| formula | space group | system | functional | atomic volume [Å³ per atom] | observed |
|---|---|---|---|---|---|
| V2WHfO8 | No. 47 | - | PBE | 11.3 | - |
| cubic cesium lead tribromide | - | - | r²SCAN | 42.0 | volume 40.45 Å³/atom (diffraction) |
| B2 TaRu | - | - | r²SCAN | 15.8 | volume 16.19 Å³/atom (diffraction) |
| CuVOTe | P4/nmm | - | CHGNet 0.3.0 (machine-learned potential) | 16.7 | - |
| ZrHf2S6 | No. 12 | - | PBE+D3(BJ) | 21.6 | - |
| Ge3P4 | No. 220 | - | PBEsol | 19.7 | - |
| MnLi4B2O6 | No. 58 | - | PBE+U | 9.6 | - |
| In2PAs | Pmm2 | - | MACE-MPA-0+D3(BJ) (machine-learned potential) | 27.2 | - |
| MoNb5C3N3 | No. 156 | - | SevenNet-l3i5 (machine-learned potential) | 11.0 | - |
| zinc(II) oxide | - | -0.5% strain applied along the [0001] axis | Tersoff (force field) | 11.8 | unstrained ZnO (P63mc): volume 11.80 Å³/atom (diffraction) |
| fluorite calcium fluoride | - | - | revPBE | 14.5 | volume 13.50 Å³/atom (100 K, diffraction) |
| nickel | - | - | revPBE | 11.1 | volume 10.94 Å³/atom (293 K, diffraction) |
| GaIn2P3 | No. 44 | - | PBEsol | 23.5 | - |
| Fe4Mn4Cr4Y | No. 139 | - | PBE | 12.4 | - |
| HgMgH3F | No. 38 | at 4 gigapascals | PBEsol | 11.0 | - |
| Hf3SnO8 | P-4m2 | at 6 GPa | PBEsol | 10.7 | - |